- ZnCd₅S₅Te (Cm), point defect In_Cd (site 2 of 5), 20% In doping: TPSS computed widest gap near the Fermi level 0.455 eV, computed gap between filled and empty levels 0.000 eV
- Y₂CsF₇ (Cmmm), point defect Cl_F (site 2 of 3), substituted fraction x = 1/21: AM05 computed widest gap near the Fermi level 6.547 eV, computed gap between filled and empty levels 6.547 eV
- SnSrS₃ (Cmcm): HSE06 computed widest gap near the Fermi level 1.111 eV, computed gap between filled and empty levels 1.111 eV
- elpasolite-type K2LiFeF6 (Fm-3m), neutral Li vacancy, 40-atom cell: DD-RSH-CAM computed widest gap near the Fermi level 8.658 eV, computed gap between filled and empty levels 0.000 eV, net spin moment of the cell 19 μB, largest spin moment on one atom 4.495 μB
- FrPbF3 (R3c), In substituting for Pb, 1 in 6: HSE06 computed widest gap near the Fermi level 2.250 eV, computed gap between filled and empty levels 1.073 eV, net spin moment of the cell 1 μB, largest spin moment on one atom 0.465 μB
- BaGe₇P₁₂ (R-3): HSE06 computed widest gap near the Fermi level 1.616 eV, computed gap between filled and empty levels 1.616 eV [experiment: band gap 1.6 eV (powder, diffuse reflectance)]
- TiLiRb₂Cl₆ (P-3m1), point defect Rbᵢ[0], 30-atom supercell: LC-ωPBE (remark: doubtful) computed widest gap near the Fermi level 3.193 eV
- Sr₂SbBr (R-3m): TASK computed widest gap near the Fermi level 2.298 eV, computed gap between filled and empty levels 2.298 eV
- TaCuSrS₄ (P2₁/m): HSE06 computed widest gap near the Fermi level 2.994 eV, computed gap between filled and empty levels 2.994 eV
- TlHgCsCl₆ (P312), point defect Ga_Tl, substituted fraction x = 1/6: HSE06 computed widest gap near the Fermi level 3.313 eV, computed gap between filled and empty levels 3.313 eV
- MgCdSe2 (P3m1), As substituting for Se (site 5 of 6), 1 in 24: M05 computed widest gap near the Fermi level 1.629 eV, computed gap between filled and empty levels 0.000 eV, net spin moment of the cell 1 μB, largest spin moment on one atom 0.335 μB
- Sn₂Zn₃MgO₈ (C2/m): PBEsol+D3 computed widest gap near the Fermi level 1.292 eV, computed gap between filled and empty levels 1.292 eV
- Ga₂InSc₃N₆ (Pm), point defect C_N (next to 3 Ga and 3 Sc), substituted fraction x = 1/12: LDA computed widest gap near the Fermi level 0.416 eV, computed gap between filled and empty levels 0.000 eV
- Ga₂InScO₆ (Cm): HSE06 computed widest gap near the Fermi level 3.819 eV, computed gap between filled and empty levels 3.819 eV
- Y₂CS (P6₃/mmc), point defect N_C, substituted fraction x = 1/8: HSE06 computed widest gap near the Fermi level 0.579 eV, computed gap between filled and empty levels 0.000 eV
- RhLiNa₂H₆ (P-3m1): mTASK computed widest gap near the Fermi level 5.012 eV, computed gap between filled and empty levels 5.012 eV
- γ-InSe, point defect Fe_Se (site 1 of 2), substituted fraction x = 1/14: LDA (remark: doubtful: the moment doesn't fit the electron count, so bands are partly filled on this k-mesh) computed widest gap near the Fermi level 0.427 eV, computed gap between filled and empty levels 0.000 eV [experiment: undoped InSe (γ, R3m): band gap 1.25 eV (single crystal, 298 K, PL peak energy, exfoliated multilayer flake about 20 nm thick, photoluminescence)]
- TiSn₂O₄ (P4₂/mbc), point defect Mn_Sn, substituted fraction x = 1/8: HSE06 computed widest gap near the Fermi level 2.055 eV, computed gap between filled and empty levels 2.055 eV, net spin moment of the cell 5 μB, largest spin moment on one atom 4.175 μB [experiment: undoped TiSn2O4 (P42/mbc): band gap 1.5 eV (powder, surface photovoltage spectroscopy)]
- SrMoN3 (P1), Se substituting for N (site 4 of 6), 1 in 18: r2SCAN+D3(BJ)-ATM computed widest gap near the Fermi level 0.326 eV, computed gap between filled and empty levels 0.000 eV
- LaOH (R-3m), point defect V_H[0], 24-atom supercell: HSE06 computed widest gap near the Fermi level 2.616 eV, computed gap between filled and empty levels 1.189 eV, net spin moment of the cell 1 μB, largest spin moment on one atom 0.043 μB
- WLiFrO₄ (I-4): r²SCAN computed widest gap near the Fermi level 5.036 eV, computed gap between filled and empty levels 5.036 eV
- W₂Ba₃O₉ (R-3c), point defect Hf_Ba, substituted fraction x = 1/6: LDA computed widest gap near the Fermi level 2.363 eV, computed gap between filled and empty levels 0.782 eV
- LiMgH3 (R-3), Cd substituting for Li, 1 in 8: r²SCAN computed widest gap near the Fermi level 3.168 eV, computed gap between filled and empty levels 0.000 eV
- TlKSe₂ (I4/mcm), point defect V_K[0], 32-atom supercell: HSE06 computed widest gap near the Fermi level 1.896 eV, computed gap between filled and empty levels 0.000 eV
- clinopyroxene FeNaGe₂O₆: HSE06 (remark: not the ground state) computed widest gap near the Fermi level 3.923 eV, computed gap between filled and empty levels 3.923 eV, largest spin moment on one atom 4.162 μB [experiment: ordered moment 4.09 μB (single crystal, for Fe, single-crystal neutron diffraction)]
- AuKCl₄ (P2₁/c), point defect V_Au[0] (site 2 of 2), 24-atom supercell: PBEsol computed widest gap near the Fermi level 1.238 eV, computed gap between filled and empty levels 0.070 eV
- Mo₂TlO₂Cl₇ (P-1), point defect Sc_Mo (5-fold site), substituted fraction x = 1/8: r²SCAN computed widest gap near the Fermi level 0.712 eV, computed gap between filled and empty levels 0.000 eV
- PtSn₃S₅Se₃ (Pm): HSE06+D3(BJ) computed widest gap near the Fermi level 1.444 eV, computed gap between filled and empty levels 1.444 eV
- Cu₃KRb₂As₂ (R-3m), point defect Kᵢ[0], 32-atom supercell: r²SCAN computed widest gap near the Fermi level 1.058 eV, computed gap between filled and empty levels 0.000 eV
- SnMg₂SiN₄ (I-42m), point defect Ge_Si, substituted fraction x = 1/5: HSE06 computed widest gap near the Fermi level 2.634 eV, computed gap between filled and empty levels 2.634 eV
- YCuO3 (Pbcm), N substituting for O (next to 2 Cu), 1 in 24: r²SCAN computed widest gap near the Fermi level 1.095 eV, computed gap between filled and empty levels 1.095 eV
- VS2N3Cl2 (P-1), P substituting for N (next to 1 S and 1 V), 8.33% P: TM computed widest gap near the Fermi level 0.367 eV, computed gap between filled and empty levels 0.367 eV